DFT (PBEsol) run on monoclinic TlZrS2Cl (P2_1/m) finished: bulk elastic modulus = 29 GPa
DFT (PBEsol) run on VZn2Al (P4/mmm) finished: Debye temperature from elastic wave velocities = 513.7 K
HSE06 hybrid DFT run on triclinic SrAs2Se2S2 (P1) (remark: doubtful: it includes the strain energy of another functional's geometry) finished: energy of mixing ΔE_mix (reference states: SrAs2S4 and SrAs2Se4, both in space group P1) = -5.906 meV/atom
GW (G₀W₀@HSE06) run on tetragonal K2CdZrO4 (I-4), on the lattice of K2CdTiO4 finished: calculated band gap E_g = 4.98 eV
rVV10 run on tetragonal Nb2Se (P4/nmm) finished: bulk elastic modulus = 76 GPa
DFT (PBEsol) run on tetragonal Sc2TiInO (P4/mmm), on the lattice of Sc2TiAlO finished: magnetization M = 0.03 μB per atom
r2SCAN meta-GGA run on rhombohedral Sr2RhGa (R3m) finished: near-Fermi-level density of states (DOS, window half-width ≈ 0.2 eV) = 0.674 states/eV per atom, unscreened plasma energy averaged over polarisation directions = 3.780 eV, in-plane Drude plasma frequency = 4.151 eV, ħω_p,c = 2.900 eV, direction-averaged ρλ = 19.10 10⁻¹⁶ Ω m², bulk resistivity × MFP, basal plane = 16.77 10⁻¹⁶ Ω m²
r2SCAN meta-GGA run on monoclinic Nb3RuCN3 (Pm) finished: ρ = 8.364 g/cc, average nearest-neighbor distance = 2.130 Å, cell length a = 5.090 Å, lattice constant b = 2.956 Å, cell parameter along the c axis = 5.728 Å, β (conventional cell) = 92.26 degrees
HSE06 hybrid DFT run on trigonal ZrTiRuN3 (P312) finished: near-Fermi-level density of states (DOS, window half-width ≈ 0.4 eV) = 0.316 states/eV per atom
BEEF-vdW run on hexagonal LuCuGa (P6_3/mmc) finished: calculated band gap E_g = 0.00 eV
HISS run on trigonal GaAl5P5Sb (P3m1), on the lattice of GaAl5As5Sb finished: calculated minimum direct energy gap = 0.935 eV
DFT (PBEsol) run on rhombohedral Sc2InO (R-3m) (remark: without LO-TO splitting) finished: maximum zone-center phonon frequency (no LO-TO splitting) = 443 cm⁻¹
r2SCAN meta-GGA run on hexagonal LaAuSn (P6_3mc), -2% biaxial strain in the (0001) plane finished: mean atomic volume = 26.2 Å³/atom
DFT-LDA run on tetragonal TiCo2Al2 (I4/mmm) finished: near-Fermi-level density of states (DOS, window half-width ≈ 0.4 eV) = 1.051 states/eV per atom, spin polarization near the Fermi level = -31.11 %, largest on-site spin moment = 1.242 μB
HSE12s run on monoclinic Ca4Cu3AuGa2 (Cm) finished: mean atomic volume = 22.1 Å³/atom
MACE-MPA-0 (machine-learned potential) run on TiCr5 (C2/m) (remark: without LO-TO splitting) finished: maximum zone-center phonon frequency (no LO-TO splitting) = 290 cm⁻¹
HISS run on tetragonal Ga2Al3Bi5 (I-4m2), on the lattice of Ga2Al3Sb5 finished: calculated band gap E_g = 0.66 eV
DFT (PBEsol) run on hexagonal InBr2I (P6_3/mmc) (remark: doubtful) finished: ⟨ε_∞⟩ = 4.716, mean long-wavelength refractive index = 2.172
HSE06 hybrid DFT run on wurtzite ZnO (P63mc), +1.8% shear strain between [1-100] and [11-20] finished: calculated minimum direct energy gap = 2.473 eV; vs measured: unstrained ZnO (hexagonal, P63mc): band gap = 3.35 eV
PET-OMat-S (machine-learned potential) run on rhombohedral GaAl4N5 (R3m) (remark: without LO-TO splitting) finished: maximum zone-center phonon frequency (no LO-TO splitting) = 820 cm⁻¹
rVV10 run on Heusler TiNi2Al (remark: without LO-TO splitting) finished: maximum zone-center phonon frequency (no LO-TO splitting) = 312 cm⁻¹
WC run on trigonal PbH2CdO2Cl2 (P3m1) finished: Debye temperature from elastic wave velocities = 210.3 K
r2SCAN meta-GGA run on ε-NiIn (P6/mmm) finished: mean atomic volume = 17.0 Å³/atom
DFT (PBEsol) run on tetragonal Lu2Hf2O5Se2 (I4/mmm) finished: elastic stiffness coefficient c13 = 96.06 GPa, elastic stiffness coefficient c33 = 201.4 GPa, elastic stiffness coefficient c44 = 36.43 GPa, ν_H = 0.318, polycrystalline P-wave velocity = 4.863 km s⁻¹, v_t (polycrystal) = 2.513 km s⁻¹
LAK run on TaSn (P213) finished: calculated band gap E_g = 0.00 eV
HSE06 hybrid DFT run on PdSi2 (Pnnm) finished: frequency of the lowest Γ-point optical mode (negative values denote imaginary frequencies) = 59.60 cm⁻¹
DFT (PBEsol) run on cubic CsLiTeO4 (F-43m) finished: mean atomic volume = 22.1 Å³/atom
DFT (PBEsol) run on cubic PdGa2 (Fm-3m) finished: ΔH_f = -0.44 eV per atom
r2SCAN meta-GGA run on MgCd2ZnSe4 (R3m) finished: frequency of the lowest Γ-point optical mode (negative values denote imaginary frequencies) = 28.38 cm⁻¹
optB88-vdW run on cubic Ba2Rh (Fm-3m) finished: near-Fermi-level density of states (DOS, window half-width ≈ 0.2 eV) = 0.736 states/eV per atom, mean Fermi velocity ⟨v_F⟩ = 4.600 10⁵ m/s
BEEF-vdW run on Hg2Zn3Se4Te (R3m) finished: elastic stiffness coefficient c44 = 13.20 GPa, ν_H = 0.345, polycrystalline P-wave velocity = 3.204 km s⁻¹, v_t (polycrystal) = 1.558 km s⁻¹, Debye temperature from elastic wave velocities = 170.9 K
DFT (PBEsol) run on monoclinic zinc tungstate, +1.2% uniaxial strain along [001] finished: mean atomic volume = 10.9 Å³/atom; vs measured: unstrained ZnWO4 (P2/c): volume = 11.07 Å³/atom (293 K, diffraction)